- antifluorite dilithium selenide(111) in Fm-3m, d_slab = 10.3 Å: HSE06 calculated band-gap energy 4.02 eV
- GeSi4 in R3m, neutral Si vacancy (site 4 of 8), 40-atom cell, Ge-rich: PBE (remark: doubtful: it includes the strain energy of another functional's geometry) formation energy 2.82 eV
- 2H-MoTe2 in P63/mmc: HSE06 calculated minimum direct band gap 1.498 eV; vs measured: smallest direct gap 1.06 eV (spectroscopic ellipsometry)
- 1T-TiSSe in P3m1, sheet, 1 layer: LDA D(E_F) 0.340 states/eV per atom
- GaAl₆PAs₆ in P1, neutral P-on-As antisite (PAs) (site 6 of 6), 28 atoms per supercell: PBEsol average outward displacement of the defect's nearest neighbors -0.065 Å, largest atomic shift in the host crystal 0.073 Å
- Mg₇ZnO₈ in P2/m, As dopant on an O site (AsO) (site 4 of 4), substituted fraction x = 1/16: PBE+D3(BJ) (remark: doubtful: it includes the strain energy of another functional's geometry) substitutional energy 10.22 eV
- α-tin(II) oxide in P4/nmm, 2D form, 3L: vdW-DF-C09 electron affinity (EA) 3.75 eV; vs measured: SnO (P4/nmm): electron affinity 3.8 eV (printed film about 4 nm thick, UPS)
- Ti2HfCN2 in Imm2: PET-OMat-S (machine-learned potential) Voigt–Reuss–Hill shear modulus 162.4 GPa, Hill Young's modulus E_H 400.7 GPa, VRH Poisson's ratio 0.234, longitudinal wave velocity of the polycrystalline aggregate 7.555 km s⁻¹, polycrystalline shear wave velocity 4.452 km s⁻¹, Debye temperature Θ_D from the average sound velocity 668.3 K
- Rb2Sn2O3 in R-3m, neutral O vacancy, 28-atom cell, from the pure elements: LDA (remark: doubtful: it includes the strain energy of another functional's geometry) formation energy 4.34 eV
- Ca₂Mg₃Si in R-3m, Al dopant on a Si site (AlSi), substituted fraction x = 1/4: PBE mean density of states in a window of roughly ±0.4 eV centred on E_F 0.631 states/eV per atom
- B20 iron monosilicide(001), d_slab = 15.6 Å: r2SCAN+rVV10 (remark: doubtful) surface energy γ 3.03 J/m2
- Zr2CS MAX phase in P63/mmc, B substituting for C, 1 in 8: PBEsol mean density of states in a window of roughly ±0.4 eV centred on E_F 0.212 states/eV per atom
- Cd₂HgS₂Te(11-20) in P3m1, d_slab = 8.6 Å: SCAN (remark: doubtful: it includes the strain energy of another functional's geometry) surface energy γ 0.23 J/m2
- Ba₂ScTaO₆ in Amm2, neutral Cu interstitial defect (Cuᵢ), 30-atom cell, chemical potentials of the pure elements: RPBE (remark: doubtful: it includes the strain energy of another functional's geometry) formation energy 5.09 eV
- CoNiCu in P3m1: PBE mean density of states in a window of roughly ±0.2 eV centred on E_F 1.122 states/eV per atom, average v_F 2.913 10⁵ m/s, spin polarization around the Fermi energy -69.03 %, largest atomic spin magnetic moment 1.654 μB
- Cd₃Hg₂Se₅(100) in I-4m2, d_slab = 6.5 Å: PBEsol surface energy γ 0.30 J/m2
- Cd₃SSeTe in Imm2: PBE hole effective mass (harmonic mean over directions) 0.158 mₑ, Voigt–Reuss–Hill shear modulus 15.16 GPa, Hill Young's modulus E_H 40.82 GPa
- In₅As₃Sb₂ in R3m: MACE-MPA-0+D3(BJ) (machine-learned potential) incompressibility 49 GPa
- TiSiC₂ in P3m1, N dopant on a C site (NC) (next to 1 Si and 3 Ti), -1.5% biaxial strain in the (0001) plane (indexed on the ordered cell), 1 in 16: B3LYP calculated maximum gap around the Fermi energy 1.335 eV, total spin magnetic moment of the cell 1 μB, largest atomic spin magnetic moment 0.128 μB
- TiTaAl₆ in P4/mmm, W dopant on a Ta site (WTa), substituted fraction x = 1/4: r2SCAN mean density of states in a window of roughly ±0.4 eV centred on E_F 0.267 states/eV per atom
- PdInSn in P3m1: PBE mean density of states in a window of roughly ±0.4 eV centred on E_F 0.413 states/eV per atom
- In₂GaSb₃ in P3m1: PET-OMat-S (machine-learned potential) C44 16.49 GPa
- Ba₂SrPbHf₄O₁₂ in I4/mmm: PBE (remark: doubtful) conduction-band effective mass 0.94 mₑ
- Sr₂HfRuO₆ in I4/m: MACE-MPA-0 (machine-learned potential) volume 13.3 Å³ per atom